DFT results

Task: estimate the DFT-r2SCAN result for MgHfIrCu (space group F-43m).
Answer: volume 16 A^3/atom

Task: estimate the DFT-r2SCAN result for Pd5AgTe (space group P4/mmm).
Answer: volume 17 A^3/atom

Q: What does r²SCAN+rVV10 give for Ba4SnTe5 (space group I4/mmm)?
A: The volume is 41 A^3/atom.

Q: What does r²SCAN+U give for Cs2CoTeO6 (space group C2/m)?
A: The volume is 18 A^3/atom.

Task: estimate the DFT-r2SCAN result for Ni6SnSb (space group P4/mmm).
Answer: volume 13 A^3/atom

Task: estimate the r²SCAN+U result for RbK2NpBr6 (space group P21/c).
Answer: volume 39 A^3/atom

Q: What does DFT-r2SCAN give for NaZn2(HPO4)(PO4) (space group P-1)?
A: The volume is 13 A^3/atom.
In experiments on it, the volume is 12.90 Å³/atom (297 K, diffraction).

Task: estimate the DFT-r2SCAN result for Ce2YbPdPt2Sn3 (space group Amm2).
Answer: volume 23 A^3/atom

Task: estimate the DFT-r2SCAN result for KNpO3 (space group Pnma).
Answer: volume 16 A^3/atom

Q: What does r²SCAN+U+rVV10 give for NaTiBr4 (space group P2/m)?
A: The volume is 28 A^3/atom.

Task: estimate the DFT-r2SCAN result for RhPdPt2 (space group P4/mmm).
Answer: volume 15 A^3/atom

Q: What does DFT-r2SCAN give for Zr3Ni4Ge2Si2 (space group Immm)?
A: The volume is 15 A^3/atom.

Task: estimate the r²SCAN+U result for Cr4Si2O7Br2 (space group Pc).
Answer: volume 15 A^3/atom

Q: What does DFT-r2SCAN give for La3Au4Ge4 (space group C2/m)?
A: The volume is 23 A^3/atom.

Q: What does DFT-r2SCAN give for CuAu2Sn4 (space group C2/m)?
A: The volume is 23 A^3/atom.

Q: What does r²SCAN+rVV10 give for Ce2UP3 (space group P-3m1)?
A: The volume is 25 A^3/atom.

Task: estimate the DFT-r2SCAN result for Ta2NbIr (space group Ama2).
Answer: volume 17 A^3/atom

Q: What does DFT-r2SCAN give for UO2(HSO4)2 (space group P21/c)?
A: The volume is 14 A^3/atom.

Task: estimate the DFT-r2SCAN result for Ni3In (space group Pm-3m).
Answer: volume 13 A^3/atom

Q: What does DFT-r2SCAN give for MnRhPt2 (space group Cmmm)?
A: The volume is 15 A^3/atom.

Q: What does DFT-r2SCAN give for ZrRh2IrB (space group P4/mmm)?
A: The volume is 14 A^3/atom.

Task: estimate the DFT-r2SCAN result for Li2In5 (space group P4/mbm).
Answer: volume 23 A^3/atom

Task: estimate the DFT-r2SCAN result for ScHfRhPd (space group F-43m).
Answer: volume 17 A^3/atom

Task: estimate the r²SCAN+rVV10 result for BaTm2Se4 (space group Pnma).
Answer: volume 28 A^3/atom
As measured, BaTm2Se4 (Pnma) has a volume of 27.75 Å³/atom (110 K, diffraction).

Q: What does DFT-r2SCAN give for YMg2Al2 (space group I4/mmm)?
A: The volume is 22 A^3/atom.

Task: estimate the r²SCAN+rVV10 result for BaAg2SiTe4 (space group I222).
Answer: volume 31 A^3/atom

Q: What does DFT-r2SCAN give for Ta3GeB2 (space group P63/mmc)?
A: The volume is 14 A^3/atom.

Task: estimate the r²SCAN+rVV10 result for C18H16N4O (space group C2/c).
Answer: volume 9 A^3/atom

Task: estimate the DFT-r2SCAN result for Ti3Ir2Ge3 (space group P-62m).
Answer: volume 16 A^3/atom

Task: estimate the DFT-r2SCAN result for Li4Mn3HfS8 (space group R-3m).
Answer: volume 17 A^3/atom

Task: estimate the r²SCAN+U result for Ba2CrO4 (space group P21/c).
Answer: volume 17 A^3/atom
Experiment gives Ba2CrO4 (Pna21) a volume of 16.76 Å³/atom (diffraction).

Task: estimate the DFT-r2SCAN result for AgSbOSe (space group P4/nmm).
Answer: volume 18 A^3/atom